Crystal, Symmetry, Case, Method, Result, lab value
triclinic Ga2In2TeS3Se2, "P1, triclinic", -, HSE06, calculated Eg (direct) 2.109 eV, -
monoclinic SnSi4, "C2/m, monoclinic", -, HSE06, calculated Eg (direct) 0.954 eV, -
rhombohedral InAl4P4Sb, "R3m, rhombohedral", -, HISS, calculated Eg (direct) 1.777 eV, -
rhombohedral Sc2SbAsO6, "R3m, rhombohedral", -1.6% biaxial strain in the (10-10) plane, r2SCAN, calculated Eg (direct) 4.362 eV, -
orthorhombic CsAuCdSe2, "Cmme, orthorhombic", "+1.5% biaxial strain in the (001) plane, other dimensions held", HSE06, calculated Eg (direct) 3.137 eV, -
orthorhombic LaTaO4 (lanthanum tantalate), "Cmc21, orthorhombic", +1% uniaxial strain along [010], HSE06, calculated Eg (direct) 5.082 eV, -
hexagonal MgS (magnesium sulfide), "P63mc, hexagonal", started as P63mc, GLLB-SC, calculated Eg (direct) 6.348 eV, -
rhombohedral AlGaSnI6, "R3, rhombohedral", -, HSE06+D3(BJ), calculated Eg (direct) 2.853 eV, -
monoclinic CaSe3, "Pc, monoclinic", -, r2SCANh+SOC, calculated Eg (direct) 1.219 eV, -
trigonal NaLiZnS2, "P3m1, trigonal", -, LDA, calculated Eg (direct) 1.640 eV, "NaLiZnS2 (alloy, P-3m1): band gap 3.41 eV (UV-Vis transmission)"
tetragonal Ba3AlO4F, "I4/mcm, tetragonal", -, PBEsol, calculated Eg (direct) 4.012 eV, -
rhombohedral Mg2Pb2SnS5, "R3m, rhombohedral", "+2.4% uniaxial strain along [0001], other dimensions held", HSE06, calculated Eg (direct) 1.383 eV; total energy per atom referenced to zero strain 4.425 meV/atom; axial stress under uniaxial loading (tensile positive) 2.600 GPa, -